GdFeB$_4$ (Pbam, #55) / DFT-r2SCAN / highest magnetic moment on any atom: 6.96 μB / saturation magnetization: 1.09 T / abs((N_↑ − N_↓)/(N_↑ + N_↓)) at E$_F$: 21 % / energy of the lowest non-ferromagnetic order relative to the ferromagnetic state: -28 meV per magnetic atom
TiPd$_2$Al$_3$(102) surface (P4/mmm, #123) / DFT-r2SCAN / γ$_{surf}$: 1.67 J/m²
ordered Cd$_{0.5}$Zn$_{0.5}$Te$_{0.75}$Se$_{0.25}$ (Cmm2, #35) / DFT-r2SCAN / density ρ: 5.62 g/cm³ / signed distance to the hull of all other phases (positive above): 38 meV/atom / crystal binding energy relative to isolated atoms: 2.40 eV atom⁻¹
U$_2$Al(20$\bar{2}$1) surface (P6/mmm, #191) / DFT-r2SCAN / γ$_{surf}$: 1.40 J/m²
Ti$_3$C$_2$As (P6$_3$/mmc, #194) / DFT-r2SCAN / surface energy of the easiest face's energetically favored termination at the upper limit of the C chemical potential: 0.88 J/m² / C-rich-limit work function ϕ of the energetically favoured termination of the easiest-to-form face: 5.60 eV
Sr$_7$Mo$_4$O$_{19}$ (C2/m, #12) / DFT-r2SCAN / density ρ: 5.48 g/cm³ / signed distance to the hull of all other phases (positive above): 13 meV/atom / crystal binding energy relative to isolated atoms: 5.78 eV atom⁻¹
Al$_2$MoO$_6$ (P4$_2$/mnm, #136), ion: O, by: vacancy, directions: 1 / a search for hops corrected in HSE06 (with a learned potential, which alone relaxed some or all structures) / HSE06 migration energy for vacancy-mediated O diffusion along the most favorable pathway: 1.11 eV
Zr$_{12}$Nb$_4$C$_{15}$O (R3m, #160), no spin / DFT-r2SCAN / mean atomic volume: 12.5 Å^3/atom
Pt9Ga3B4 (P-62c) / DFT-r2SCAN / mean atomic volume: 13.5 Å^3/atom [observed: volume 13.21 Å³/atom (diffraction)]
Ag$_2$SiP$_2$ (I$\bar{4}$2d, #122) / DFT-HSE06 / mean atomic volume: 18.9 Å^3/atom
Ca$_2$ScPt$_7$As$_3$ (I$\bar{4}$m2, #119) / r²SCAN+rVV10 / total magnetic moment per atom: 0.00 Bohr magnetons per atom
Zr$_5$BBi$_3$(0001) surface (P6$_3$/mcm, #193) / DFT-r2SCAN / electron work function: 3.32 eV
Ba$_4$DyO(BO$_3$)$_3$ (Cm, #8) / r²SCAN+rVV10 / density ρ: 5.29 g/cm³ / signed distance to the hull of all other phases (positive above): 57 meV/atom
Fe$_3$Ir$_8$ (C2/m, #12) / DFT-r2SCAN / elongation of the equilibrium crystal shape: 1.019 / Wulff shape flatness: 1.01 / average surface energy γ$_{avg}$ of the Wulff particle: 2.44 J/m² / energy of formation of a 5 nm nanocrystal: 0.181 eV atom⁻¹ / equilibrium crystal shape (ECS) sphericity Ψ: 0.91
MgPo (magnesium polonide) (F$\bar{4}$3m, #216) / DFT-HSE06 / calculated smallest valence-to-conduction band separation at the same k-point: 1.89 eV / calculated fundamental gap including spin–orbit effects: 1.08 eV
VTe (vanadium monotelluride) (P4/nmm, #129) / r²SCAN+rVV10 / total magnetic moment per atom: 0.00 Bohr magnetons per atom
MnGa11Se30 (P1) / r²SCAN+rVV10 / formation energy per atom: -0.47 eV atom⁻¹
CaC2-type barium peroxide(110) surface / the study of adsorption in HSE06+D4 (starting from r²SCAN's structures) / adsorption energy of fluorine from HSE06 with the D4 dispersion correction: 0.54 eV
Bi3SbTe2 (P3m1) / r²SCAN+rVV10 / mean atomic volume: 34.2 Å^3/atom
Hf$_2$CAs(10$\bar{1}$1) surface (P6$_3$/mmc, #194) / DFT-PBEsol / γ$_{surf}$: 1.95 J/m²
ordered Mg$_{0.9375}$Cd$_{0.0625}$SnO$_3$ (R3, #146) / r²SCANh / mean atomic volume: 11.3 Å^3/atom
Zr$_6$FeTe$_2$(10$\bar{1}$0) surface (P$\bar{6}$2m, #189) / DFT-r2SCAN / γ$_{surf}$: 1.13 J/m²
Cu$_3$Au$_4$(001) surface (I4/mmm, #139) / RPBE (remark: on (001), next to Au) / E$_a$(H$_2$(g) dissociative adsorption, RPBE): 1.17 eV / RPBE energy of the H$_2$ dissociation transition state relative to the gas-phase molecule and clean surface: 1.17 eV / RPBE dissociative adsorption energy of H$_2$ (adjacent fragments): 0.62 eV
Li$_2$Ni$_2$N (P4/mmm, #123) / DFT-r2SCAN / bulk modulus B$_0$: 115 GPa